Computed values

1. Rb2SnF6 (P-3m1, No. 164): HSE06@PBE calculated band gap 7.48 eV
2. h-BN (P63/mmc, No. 194): LDA volume 8.8 Å³/atom [experiment: volume 9.04 Å³/atom (diffraction)]
3. Be2InN2Cl (P-6m2, No. 187): RPBE electron effective mass 0.27 m_e
4. NbW3S4Se4 (Pm, No. 6), ε_[010] = +1.5%, uniaxial: GFN1-xTB (tight binding) density of states within about 0.4 eV of the Fermi level 0.310 states/eV per atom, energy relative to the unstrained cell 1.826 meV/atom, uniaxial stress, positive in tension 2.135 GPa
5. InGaP2 (P3m1, No. 156), -0.75% (10-10) biaxial strain: PBE hole mass (harmonic mean over directions) 0.172 m_e, energy relative to the unstrained cell 1.230 meV/atom, mean in-plane stress, positive in tension -1.055 GPa
6. HfZr2CN2 (P-3m1, No. 164), same cell size and shape as HfNb2CN2: PBEsol density of states within about 0.2 eV of the Fermi level 0.268 states/eV per atom, Drude plasma energy (mean over directions) 7.380 eV, Drude plasma energy (in the basal plane) 7.564 eV, Drude plasma energy (along c) 6.998 eV, resistivity times mean free path, ρλ (mean over directions) 8.623 10⁻¹⁶ Ω m², resistivity times mean free path, ρλ (in the basal plane) 8.235 10⁻¹⁶ Ω m²
7. SnSO5 (Pnma, No. 62): PBE (remark: without LO-TO splitting) highest zone-center phonon 1214 cm-1
8. ScB2N3 (Cm): vdW-DF-cx formation energy -1.36 eV/atom